Relaxed structures from a DFT study of Ni on Bi's site in Bi2Se3 (R-3m)

They can include metastable forms and reference structures, such as a clean host or a free molecule. Learned potentials proposed many of the starting structures, and made any amorphous part.

A periodic cell (Bi19NiSe30, charge -3), relaxed in HSE06 with forces of up to 0.20 eV/Å left:
50
Lattice="-10.3616 3.5894 0 -4.1447 -4.7858 -9.76 -6.217 -5.9823 9.76" pbc="T T T"
Bi -12.466 -2.37 -7.851
Bi -8.281 -2.386 -7.857
Se -14.544 -3.611 -6.341
Se -6.229 -3.559 -6.344
Se -10.376 -3.55 -6.348
Se -12.506 -0.038 -6.313
Se -10.361 -1.161 -3.46
Se -16.572 -4.768 -3.428
Se -12.427 -4.804 -3.432
Se -8.333 -4.772 -3.428
Se -14.533 -1.193 -3.443
Se -6.208 -1.205 -3.429
Bi -18.655 -5.992 -1.906
Bi -14.514 -5.989 -1.897
Bi -10.357 -5.966 -1.891
Bi -6.214 -5.948 -1.878
Bi -12.392 -2.356 -1.911
Bi -4.157 -2.392 -1.903
Bi -10.418 1.16 -1.866
Bi -8.243 -2.396 -1.842
Se -6.24 -3.555 -0.052
Se -14.484 -3.521 -0.135
Se -12.392 0.012 -0.053
Se -16.589 -7.186 -0.024
Se -12.462 -7.191 -0.027
Se -8.267 -7.168 0.009
Se -10.376 -3.579 -0.021
Se -8.306 0.022 -0.046
Se -4.143 0.008 -0.013
Bi -10.326 -8.364 1.937
Bi -10.464 -1.24 1.907
Bi -2.178 -1.248 1.939
Bi -8.152 -4.84 1.973
Bi -16.417 -4.607 1.991
Bi -12.512 -4.637 1.978
Ni -14.532 -2.706 2.038
Bi -6.154 -1.254 1.953
Se -10.281 -5.98 3.431
Se -6.02 -5.894 3.444
Se -8.275 -2.402 3.435
Se -12.596 -2.293 3.361
Se -4.149 -2.324 3.416
Se -14.472 -6.009 3.494
Se -8.319 -7.184 6.321
Se -14.474 -3.555 6.303
Se -10.363 -3.591 6.309
Se -6.22 -3.584 6.316
Bi -8.298 -4.766 7.853
Bi -12.485 -4.746 7.863
Se -6.204 -5.953 9.721

A periodic cell (Bi19NiSe30, charge +1), relaxed in DD-RSH-CAM:
50
Lattice="-10.3616 3.5894 0 -4.1447 -4.7858 -9.76 -6.217 -5.9823 9.76" pbc="T T T"
Bi -12.451 -2.401 -7.804
Bi -8.302 -2.375 -7.807
Se -14.555 -3.605 -6.301
Se -10.363 -3.597 -6.29
Se -6.257 -3.584 -6.293
Se -12.446 0.034 -6.28
Se -16.572 -4.804 -3.452
Se -12.446 -4.816 -3.458
Se -14.512 -1.214 -3.492
Se -6.21 -1.218 -3.469
Se -8.267 -4.817 -3.445
Se -10.322 -1.243 -3.439
Bi -18.661 -6.004 -1.904
Bi -14.519 -5.982 -1.903
Bi -10.362 -6.013 -1.903
Bi -6.211 -5.984 -1.929
Bi -12.433 -2.407 -1.934
Bi -8.251 -2.421 -1.884
Bi -4.154 -2.403 -1.929
Bi -10.377 1.193 -1.917
Se -16.601 -7.2 -0.009
Se -12.44 -7.203 -0.009
Se -8.304 -7.197 -0.009
Se -10.38 -3.587 -0.034
Se -8.328 0.024 -0.034
Se -4.183 -0.009 0.003
Se -0.017 -0.002 -0.011
Se -6.094 -3.667 0.074
Se -14.488 -3.469 0.115
Se -12.58 -0.089 0.109
Ni -14.51 -1.206 1.697
Bi -16.557 -4.712 1.932
Bi -12.464 -4.706 1.939
Bi -6.219 -1.268 1.928
Bi -2.148 -1.282 1.911
Bi -10.464 -1.222 1.924
Bi -10.383 -8.368 1.981
Bi -8.225 -4.776 1.953
Se -6.003 -5.842 3.223
Se -4.19 -2.645 3.203
Se -12.661 -2.275 3.254
Se -10.33 -5.951 3.49
Se -14.508 -5.932 3.487
Se -8.322 -2.414 3.485
Se -8.311 -7.192 6.282
Se -14.553 -3.634 6.29
Se -10.382 -3.566 6.296
Se -6.228 -3.621 6.294
Bi -12.455 -4.79 7.843
Bi -8.293 -4.778 7.849

A periodic cell (Bi19NiSe30, charge -1, net moment 2 μB), relaxed in DD-RSH-CAM:
50
Lattice="-10.3616 3.5894 0 -4.1447 -4.7858 -9.76 -6.217 -5.9823 9.76" pbc="T T T"
Bi -12.427 -2.399 -7.816
Bi -8.287 -2.396 -7.819
Se -14.527 -3.596 -6.297
Se -10.346 -3.59 -6.296
Se -6.237 -3.596 -6.296
Se -12.421 0.029 -6.295
Se -14.52 -1.21 -3.467
Se -16.589 -4.794 -3.445
Se -12.454 -4.799 -3.444
Se -8.299 -4.795 -3.442
Se -10.333 -1.228 -3.422
Se -6.221 -1.203 -3.446
Bi -18.677 -5.977 -1.893
Bi -14.526 -5.965 -1.897
Bi -10.373 -5.987 -1.899
Bi -6.216 -5.981 -1.907
Bi -12.445 -2.398 -1.889
Bi -8.274 -2.395 -1.892
Bi -4.144 -2.398 -1.92
Bi -10.382 1.194 -1.881
Se -10.365 -10.762 -0.004
Se -16.599 -7.188 -0.002
Se -12.436 -7.189 -0.004
Se -8.304 -7.191 -0.002
Se -10.366 -3.582 -0.012
Se -8.293 0.01 -0.008
Se -4.152 0.006 0.001
Se -6.09 -3.651 0.076
Se -14.501 -3.463 0.062
Se -12.549 -0.069 0.074
Ni -14.504 -1.195 1.727
Bi -8.211 -4.8 1.944
Bi -16.542 -4.707 1.939
Bi -12.443 -4.717 1.93
Bi -6.181 -1.277 1.928
Bi -2.122 -1.273 1.924
Bi -10.427 -1.221 1.927
Bi -10.368 -8.36 1.961
Se -12.63 -2.275 3.25
Se -6.001 -5.86 3.264
Se -4.144 -2.621 3.259
Se -10.342 -5.951 3.472
Se -14.497 -5.942 3.465
Se -8.283 -2.413 3.464
Se -8.283 -7.184 6.303
Se -14.556 -3.613 6.328
Se -10.386 -3.553 6.319
Se -6.229 -3.59 6.307
Bi -12.464 -4.778 7.876
Bi -8.3 -4.769 7.853

A periodic cell (Bi19NiSe30, charge -3), relaxed in DD-RSH-CAM:
50
Lattice="-10.3616 3.5894 0 -4.1447 -4.7858 -9.76 -6.217 -5.9823 9.76" pbc="T T T"
Bi -12.518 -2.358 -7.778
Bi -8.316 -2.356 -7.838
Se -14.563 -3.649 -6.327
Se -6.316 -3.577 -6.323
Se -10.39 -3.523 -6.303
Se -12.727 -0.133 -6.162
Se -12.385 -4.809 -3.456
Se -10.247 -1.129 -3.493
Se -8.238 -4.809 -3.398
Se -16.582 -4.747 -3.415
Se -14.554 -1.212 -3.428
Se -6.167 -1.196 -3.441
Bi -18.642 -5.98 -1.892
Bi -14.497 -5.998 -1.919
Bi -10.33 -5.965 -1.899
Bi -4.147 -2.384 -1.906
Bi -12.367 -2.35 -1.944
Bi -10.364 1.161 -1.904
Bi -6.17 -5.975 -1.811
Bi -8.205 -2.381 -1.849
Se -14.278 -3.529 -0.16
Se -12.46 -7.209 -0.051
Se -12.358 0.015 -0.088
Se -8.294 0.027 -0.066
Se -10.371 -10.728 -0.02
Se -16.584 -7.146 -0.038
Se -10.302 -3.582 -0.045
Se -6.197 -3.561 0.018
Se -4.143 0.021 -0.002
Se -8.277 -7.2 0.073
Ni -14.907 -2.559 1.85
Bi -12.36 -4.761 1.94
Bi -2.21 -1.254 1.943
Bi -10.482 -1.247 1.87
Bi -10.362 -8.439 1.96
Bi -8.138 -4.807 1.977
Bi -16.456 -4.608 2.048
Bi -6.178 -1.246 1.97
Se -12.652 -2.317 3.19
Se -4.177 -2.368 3.408
Se -10.298 -5.968 3.467
Se -14.388 -5.946 3.478
Se -8.292 -2.387 3.453
Se -6.101 -5.878 3.564
Se -8.321 -7.204 6.293
Se -10.358 -3.571 6.281
Se -6.214 -3.576 6.306
Se -14.441 -3.525 6.277
Bi -8.283 -4.78 7.829
Bi -12.47 -4.716 7.855

A periodic cell (Bi19NiSe30, charge -3, net moment 2 μB), relaxed in DD-RSH-CAM with forces of up to 0.12 eV/Å left:
50
Lattice="-10.3616 3.5894 0 -4.1447 -4.7858 -9.76 -6.217 -5.9823 9.76" pbc="T T T"
Se -4.18 -4.795 -9.731
Bi -12.418 -2.421 -7.826
Bi -8.277 -2.407 -7.839
Se -12.399 0.019 -6.352
Se -14.532 -3.628 -6.334
Se -10.347 -3.605 -6.33
Se -6.232 -3.615 -6.332
Se -16.617 -4.829 -3.398
Se -12.454 -4.818 -3.408
Se -8.285 -4.807 -3.413
Se -14.5 -1.216 -3.418
Se -10.284 -1.212 -3.385
Se -6.184 -1.207 -3.419
Bi -18.692 -6.001 -1.866
Bi -14.536 -5.974 -1.861
Bi -10.379 -5.989 -1.9
Bi -6.225 -5.998 -1.895
Bi -12.423 -2.417 -1.885
Bi -8.262 -2.391 -1.902
Bi -4.13 -2.412 -1.898
Bi -10.373 1.186 -1.808
Se -16.595 -7.203 0.006
Se -12.436 -7.188 -0.007
Se -8.3 -7.196 -0.002
Se -10.328 -3.604 -0.041
Se -14.465 -3.497 0.005
Se -8.29 -0.021 0.006
Se -4.175 -0.017 0.029
Se -6.06 -3.684 0.075
Se -12.572 -0.111 0.081
Ni -14.511 -1.183 1.743
Bi -10.357 -8.369 1.95
Bi -8.202 -4.803 1.914
Bi -16.533 -4.712 1.896
Bi -12.433 -4.719 1.885
Bi -6.17 -1.298 1.92
Bi -2.126 -1.29 1.928
Bi -10.427 -1.246 1.915
Se -5.982 -5.857 3.228
Se -12.644 -2.286 3.227
Se -4.169 -2.652 3.267
Se -14.473 -5.945 3.402
Se -10.335 -5.945 3.43
Se -8.309 -2.428 3.437
Se -8.256 -7.21 6.353
Se -14.575 -3.642 6.387
Se -10.391 -3.578 6.361
Se -6.253 -3.633 6.351
Bi -12.456 -4.794 7.903
Bi -8.308 -4.788 7.885

A periodic cell (Bi19NiSe30, net moment 3 μB), relaxed in DD-RSH-CAM with forces of up to 0.13 eV/Å left:
50
Lattice="-10.3616 3.5894 0 -4.1447 -4.7858 -9.76 -6.217 -5.9823 9.76" pbc="T T T"
Bi -12.448 -2.401 -7.815
Bi -8.3 -2.374 -7.813
Se -14.523 -3.6 -6.278
Se -10.362 -3.588 -6.287
Se -6.242 -3.582 -6.288
Se -12.444 0.045 -6.294
Se -16.574 -4.794 -3.456
Se -12.45 -4.806 -3.46
Se -8.29 -4.791 -3.452
Se -14.515 -1.202 -3.483
Se -10.332 -1.224 -3.416
Se -6.225 -1.217 -3.439
Bi -18.67 -5.988 -1.884
Bi -14.523 -5.97 -1.901
Bi -10.375 -5.998 -1.914
Bi -6.207 -5.974 -1.926
Bi -12.443 -2.396 -1.904
Bi -8.279 -2.396 -1.902
Bi -4.143 -2.401 -1.917
Bi -10.364 1.206 -1.869
Se -20.702 -7.16 -0.002
Se -16.585 -7.189 -0.001
Se -12.441 -7.195 -0.014
Se -8.313 -7.192 -0.02
Se -14.517 -3.56 0.006
Se -10.392 -3.592 -0.017
Se -8.287 0.021 0.003
Se -4.136 0.008 0.006
Se -6.066 -3.676 0.097
Se -12.575 -0.1 0.107
Ni -14.504 -1.135 1.723
Bi -8.198 -4.773 1.946
Bi -16.56 -4.707 1.926
Bi -12.46 -4.714 1.925
Bi -2.118 -1.261 1.949
Bi -10.437 -1.223 1.934
Bi -10.376 -8.339 1.963
Bi -6.18 -1.269 1.952
Se -5.987 -5.852 3.246
Se -12.644 -2.273 3.243
Se -4.128 -2.551 3.316
Se -14.531 -5.932 3.468
Se -10.355 -5.935 3.465
Se -8.27 -2.414 3.481
Se -8.284 -7.199 6.311
Se -14.559 -3.631 6.331
Se -10.372 -3.608 6.306
Se -6.203 -3.604 6.296
Bi -8.288 -4.782 7.842
Bi -12.45 -4.789 7.869
